First-principles data

Crystal & Symmetry & Case & Functional & Theoretical band-gap energy [eV] & lab value \\
\hline
N$_{8}$O$_{6}$ScSi$_{6}$Y$_{3}$ & Cm & - & r²SCAN & 3.07 & - \\
F$_{3}$LiNa$_{2}$ & P$\bar{3}$m1 & +2% biaxial strain in the (0001) plane, other dimensions held & r²SCAN & 7.23 & - \\
InS & C2/m & - & GW (G0W0@PBE) & 1.32 & InS (orthorhombic, Pnnm): band gap 1.9 eV \\
CaO$_{3}$Os & I4/mcm & +1.5% uniaxial strain along [110] & GGA-PBE & 0.00 & - \\
FeMgO$_{2}$ & R$\bar{3}$m & - & LDA+U & 1.53 & - \\
4H-SZn & - & - & B3LYP & 3.73 & band gap 3.85 eV (4H) \\
CdSe$_{2}$Sn & - & freestanding sheet & GGA-PBE & 0.90 & - \\
Si$_{4}$TaTi$_{2}$Zr & Pmmm & -2.4% biaxial strain in the (100) plane & GGA-PBEsol & 0.00 & - \\
HLiO & R3m & -3% uniaxial strain along [0001] & GW (G0W0@PBE) & 7.76 & - \\
Al$_{2}$As$_{3}$In & Imm2 & - & r²SCAN & 1.65 & - \\
Ruddlesden-Popper Sr2ZrO4 & I4/mmm & +1% uniaxial strain along [110] & GGA-PBE & 3.21 & - \\
ordered Ga$_{0.5}$Al$_{0.5}$As & P3m1 & - & GGA-PBE & 0.76 & - \\
Mg$_{5}$O$_{6}$Zn & Cmmm & +0.5% biaxial strain in the (001) plane & GGA-PBEsol & 2.68 & - \\
Se & Pm$\bar{3}$m & - & AM05 & 0.00 & Se (trigonal): band gap 1.8 eV (300 K, direct) \\
MgZn3O4 & P3m1 & - & GW (G0W0@PBE) & 2.54 & Mg0.25Zn0.75O (alloy, wurtzite, P63mc): band gap 3.8 eV (film, 300 K, optical absorption) \\
ordered Hf$_{0.25}$Zr$_{0.25}$Ti$_{0.5}$Se$_{2}$ & Amm2 & - & GGA-PBEsol & 0.00 & - \\
AlGa$_{2}$O$_{6}$Sc & P1 & - & PBE0+D3(BJ)-ATM & 5.63 & - \\
MgInGaO4 & Imma & - & HSE06@PBE & 3.78 & - \\
HfN$_{6}$Nb$_{3}$Ti$_{2}$ & C2/m & -2% uniaxial strain along [001] & r²SCAN & 0.00 & - \\
ordered Cd$_{0.5}$Hg$_{0.5}$Se & P$\bar{4}$m2 & -3% biaxial strain in the (001) plane & GGA-PBE & 0.00 & - \\
ordered Ga$_{1.5}$Al$_{0.5}$O$_{3}$ & Cm & +1.5% uniaxial strain along [001] & HSE06@PBE & 4.12 & Ga1.5Al0.5O3 (alloy, monoclinic beta, C2/m): band gap 5.15 eV (film, XPS energy loss onset) \\
cubic BaZrO3 & Pm-3m & - & PBE0@PBE & 5.72 & band gap 5.0 eV (perovskite, powder, optical spectroscopy) \\
4H-Se$_{2}$Sn & - & - & GW (G0W0@LDA) & 0.46 & Se2Sn (P-3m1): band gap 1.0 eV \\
ordered AlP$_{0.25}$As$_{0.75}$ & Pmm2 & -2.4% biaxial strain in the (001) plane & r²SCANh & 1.88 & - \\